crystal	space group	system	theory	result	experiment
K3Ag3SbAs	R3m	at 1.5 GPa	HSE	mean atomic volume 28.6 A^3/atom	-
WSe<sub>2</sub> (tungsten(IV) selenide)	P-6m2	-	PET-OMAD-S+D3(BJ) (machine-learned potential)	mean atomic volume 20.5 A^3/atom	WSe2 (P63/mmc): volume 20.15 Å³/atom (diffraction)
SrCaNi<sub>4</sub>F<sub>12</sub>	C2/m	ε<sub>biax</sub> = +1% in the (001) plane	r²SCAN	mean atomic volume 13.4 A^3/atom	-
N	P21	at 4 GPa	rev-vdW-DF2	mean atomic volume 14.4 A^3/atom	-
C<sub>6</sub>H<sub>2</sub>F<sub>4</sub>O<sub>2</sub>	P2<sub>1</sub>/c	1 GPa	HSE06+D3	computed energy gap 4.33 eV	-
RePt3S8	C2/m	-	rVV10	computed energy gap 0.00 eV	-
Sn3P4	P-43m	+1.6% biaxial strain in the (111) plane	vdW-DF3-opt2	hole eff. mass (directional harmonic avg.) 0.421 m0; elastic strain energy 3.913 meV atom⁻¹; mean in-plane stress (negative in compression) 1.570 GPa	-
LaFeSn2	Cmcm	-	MS-PBEl	total magnetic moment per atom 0.61 μ_B/atom	-
Y2Zr6SO	Fm-3m	on the lattice of Sc2Zr6SO	TM	N(E) within ~0.2 eV of E<sub>F</sub> 0.653 states/eV per atom	-
In<sub>3</sub>GaP<sub>3</sub>As	Amm2	-	GGA-PBEsol	computed energy gap 0.15 eV	-
MnIn<sub>2</sub>Al<sub>6</sub>	P-62c	-	SevenNet-l3i5 (machine-learned potential)	min. optical phonon freq. at Γ (imag. as negative) 26.34 cm-1	-
NaBiHf2O6	C2/m	on the lattice of NaBiTi2O6	r²SCAN	hole eff. mass (directional harmonic avg.) 2.130 m0	-